First-principles data

PET-MAD-S 1.6 (machine-learned potential) predicts that Cd2Mg2STe3 [Amm2] has a G_VRH of 13.85 GPa, an E_VRH of 37.33 GPa, a highest zone-center phonon frequency of the computed cell of 287.1 cm⁻¹, a Poisson's ratio ν_H in the Hill approximation of 0.347, a longitudinal acoustic velocity (polycrystalline average) of 3.616 km s⁻¹ and a transverse sound velocity v_t of the polycrystalline aggregate of 1.749 km s⁻¹.
r2SCAN-L predicts that Hf4AuC2As [P-6m2] has a ΔE_f of -0.92 eV atom⁻¹.
DD-RSH-CAM gives SnSr2 [Fm-3m] (on the lattice of Sr2Ge) a calculated direct band gap of 0.728 eV.
PET-OMAD-S (machine-learned potential) predicts that Ge6SiC [P3m1] (-0.75% biaxial strain in the (0001) plane) has a wavenumber of the lowest-lying optical phonon at the Brillouin zone centre (negative if imaginary) of 47.75 cm⁻¹.
r2SCAN+SOC gives As2BaMg2Sb2Sr3 [Cm] (remark: doubtful) a conduction-band effective mass of 0.38 mₑ.
LAK predicts that 3R-NbSe2 (+0.5% biaxial strain in the (0001) plane) has an electronic density of states near the Fermi level (within about 0.2 eV) of 0.924 states/eV per atom and a mean Fermi velocity ⟨v_F⟩ of 2.283 10⁵ m/s.
PBEsol+DMFT gives MoCuAl4 [I4/mmm] a maximum long-time d-shell magnetic moment in the paramagnetic phase of 0.000 μB, a maximum instantaneous local moment of a d shell of 1.692 μB and a mass enhancement m*/m of 1.034.
HSE06 gives Ba2CuO3 [Immm] (+0.75% biaxial strain in the (001) plane) a calculated band gap E_g of 0.00 eV.
PBEsol predicts that S3TeZn4 [P-4m2] has a wavenumber of the lowest-lying optical phonon at the Brillouin zone centre (negative if imaginary) of 53.58 cm⁻¹, a mean κ_lat (T = 300 K) of 12.06 W/m·K, a κ_L perpendicular to c at room temperature of 13.83 W/m·K, a κ_ph ∥ c at room temperature of 8.524 W/m·K and a Tr(κ_L)/3 at room temperature with zero isotopic mass variance of 12.73 W/m·K.
PBEsol on HSE06 bands + spin-orbit coupling predicts that cubic Ca2Ge (-0.75% biaxial strain in the (001) plane) has a μ_n (directional avg., T = 300 K) of 130.8 cm² V⁻¹ s⁻¹, an average in-plane electron mobility at room temperature (strain plane) of 134.4 cm² V⁻¹ s⁻¹ and an electron mobility perpendicular to the strained plane at room temperature of 123.7 cm² V⁻¹ s⁻¹.
WC predicts that Cd2HgS4Zn [Cm] has a ΔE_f of -0.56 eV atom⁻¹.
HSE06 gives AgCo3NbNi [R3m] (remark: doubtful: the cells may be in different spin or electronic states, so their differences needn't come from the stated change; without LO-TO splitting) a highest optical phonon frequency at Γ of 354 cm⁻¹.
PET-OMat-S (machine-learned potential) predicts that 2H-Ag (+1% biaxial strain in the (11-20) plane) has a strain energy of 1.256 meV/atom and a mean in-plane stress σ_∥ (positive = tensile) of 1.054 GPa.
PET-MAD-S 1.6 (machine-learned potential) predicts that AgAuSc [I4mm] (-2% uniaxial strain along [110]) has a strain energy of 3.761 meV/atom and a uniaxial stress σ (positive in tension) of -3.305 GPa.
PBEsol predicts that MgRu4Zr [F-43m] (+3% biaxial strain in the (001) plane) (remark: without LO-TO splitting) has a highest optical phonon frequency at Γ of 310 cm⁻¹.
PBEsol gives Ni2CuPb [I4/mmm] (remark: without LO-TO splitting) a highest optical phonon frequency at Γ of 218 cm⁻¹.
r2SCAN gives BaEu4Y [P4/mmm] (remark: doubtful: it relaxed to a cell whose proportions differ from the given one's by over 8%; without LO-TO splitting) a highest optical phonon frequency at Γ of 106 cm⁻¹.
r2SCAN predicts that CSeTiZr [P-6m2] has a ΔE_f of -1.31 eV atom⁻¹.
HISS predicts that Al3BN3P [P3m1] (on the lattice of Ga3BN3P) has a calculated band gap E_g of 2.76 eV.
PBE0 predicts that Cu2InGaTe4 [I-4] (+0.75% biaxial strain in the (110) plane) has a calculated band gap E_g of 1.64 eV. In experiments on Cu2InGaTe4 (alloy, I-42d), the band gap is 1.27 eV (film, optical absorption).
r2SCAN gives Sn2Si2CGe3 [Cm] an a-axis length of 13.07 angstrom, a unit-cell edge length b of 3.920 angstrom, a cell length c of 6.802 angstrom, a D_calc of 5.059 g cm⁻³, an average nearest-neighbor distance ⟨d_NN⟩ of 2.226 angstrom and a conventional unit-cell parameter β of 99.52 deg.
HSE06 gives LaBiAl2O6 [R3] (+3% biaxial strain in the (0001) plane) a calculated band gap E_g of 4.45 eV.
HSE06 gives InN6Y5 [P2/m] a volume per atom of 14.2 Å3/atom.
r2SCAN gives CCdN2 [R-3m] (remark: doubtful) a κ_ph ∥ c at room temperature of 9.224 W/m·K.